First-principles data

ordered Ge₀.₅Si₂.₅N₄ [I-4, no. 82], neutral v_N defect (next to 1 Ge and 2 Si), 28 atoms per supercell, pure elements as reference
functional: WC
remark: doubtful: it includes the strain energy of another functional's geometry
formation energy: 4.42 eV

TiSiO₄ (0 1 0) [Cmmm, no. 65], d_slab = 15.6 Å
functional: PBE+U
calculated band gap: 1.35 eV

TaNbO₅ [Pm, no. 6], neutral Hᵢ defect, 28-atom simulation cell
functional: HSE06@PBE
calculated maximum bandgap in the neighbourhood of the Fermi energy: 3.389 eV
calculated energy gap between occupied and unoccupied states: 3.389 eV
total spin magnetic moment of the cell: 1 μ_B
largest local magnetic moment (spin contribution): 0.262 μ_B

Ca₄InBi [P4mm, no. 99]
functional: PET-OMat-S (machine-learned potential)
average volume per atom: 34.3 A^3/atom

Ba₃CaRu₂O₉ [P-3m1, no. 164], neutral v_Ba defect (site 1 of 2), 30 atoms per supercell, pure elements as reference
functional: MACE-MPA-0 (machine-learned potential)
formation energy: 6.34 eV

Hf2MoWO10 [Pm]
functional: HSE06+D3(BJ)
remark: doubtful: it includes the strain energy of another functional's geometry
energy relative to the composition-weighted average of HfWO₅ and HfMoO₅ in their Pmc21 forms: 1.501 meV per atom

CoRhCu₂Al₈ [P422, no. 89]
functional: optB88-vdW
DOS within ~0.4 eV of E_F: 0.458 states/eV per atom

HfZrSe4 [P-3m1], Br substituting for Se (next to 3 Zr), under +1.5% of biaxial strain in the (0001) plane, 25% Br
functional: DFT (PBE)
remark: doubtful
total spin magnetic moment of the cell: 0.269 μ_B
largest local magnetic moment (spin contribution): 0.278 μ_B

graphite (C) [P63/mmc], neutral C vacancy (site 1 of 2), 36-atom cell
functional: rev-vdW-DF2
remark: doubtful: the moment doesn't fit the electron count, so bands are partly filled on this k-mesh
total spin magnetic moment of the cell: 0.746 μ_B
largest local magnetic moment (spin contribution): 0.128 μ_B

HgZnS2 [P63mc], (10-10) surface, 10.2 Å film
functional: DFT (r2SCAN)
E_surf: 0.35 J/m²

antifluorite Mg₂Sn, neutral v_Sn defect, Mg-rich environment, 24 atoms per supercell
functional: PET-OMAD-S (machine-learned potential)
formation energy: 1.53 eV

rhombohedral LaAlO₃ [R-3c, no. 167]
functional: DFT (PBE)
average volume per atom: 11.1 A^3/atom
measured: volume 10.85 Å³/atom (diffraction)

ordered Ba₀.₅Sr₀.₅TiO₃ [P4/mmm, no. 123]
functional: DFT (PBE)
calculated band gap: 1.85 eV
measured: Ba0.5Sr0.5TiO3 (alloy, Pm-3m): optical gap 3.2 eV (film, spin-coated at 8000 rpm on Si, annealed at 850 C, Tauc plot from reflectance)

HfSnO₄ [P2₁/m, no. 11]
functional: DFT-LDA
average volume per atom: 11.1 A^3/atom

BaPbZr₂O₆ [Pmm2, no. 25]
functional: DFT (r2SCAN)
calculated maximum bandgap in the neighbourhood of the Fermi energy: 3.853 eV
calculated energy gap between occupied and unoccupied states: 3.853 eV

Ta₃Fe [Fm-3m, no. 225]
functional: DFT (PBEsol)
remark: doubtful
mixing enthalpy (reference states: Ta and Fe, both in space group Im-3m): -5.224 meV per atom

MoC, (10-10)-oriented slab, ca. 10 Å thick, outermost carbon exchanged for arsenic
functional: DFT-LDA
vacuum work function: 5.20 eV

NaPd₃O₄ [Pm-3n, no. 223], neutral Pd_Na defect, 32 atoms per supercell, pure elements as reference
functional: DFT (PBE)
formation energy: 4.14 eV

MgEu [Pm-3m]
functional: PW91
remark: doubtful
DOS within ~0.2 eV of E_F: 1.452 states/eV per atom
spin polarization ratio near the Fermi energy: 51.05 %

SrCu2Sb2 [P4/nmm], neutral Cu vacancy (5-fold site), 30-atom cell
functional: DFT (PBEsol)
DOS within ~0.4 eV of E_F: 0.316 states/eV per atom

ordered Hf₀.₅Zr₀.₅Te₀.₂₅Se₀.₇₅S, two-dimensional crystal
functional: DFT (PBE)
mixing energy relative to isostructural Hf₂Zr₂Se₃S₅ and Hf₂Zr₂Te₅Se₃ sheets: -0.403 meV per atom

ordered GaTe₀.₂₅Se₀.₇₅ [P2/m, no. 10], two-dimensional crystal, 1 ML
functional: r²SCAN+D3(BJ)
cleavage energy E_cl: 0.25 J/m²

beta-SnTe (0 0 1), d_slab = 18.9 Å
functional: HSEsol
remark: doubtful: the step to a band edge, which was taken from another method's bands, may not hold here
calculated minimum direct band gap: 0.447 eV
measured: bulk SnTe (Fm-3m): band gap 0.18 eV

CuAl₃ (0 1 0) [R-3m, no. 166], d_slab = 4.2 Å
functional: EAM (force field)
E_surf: 1.23 J/m²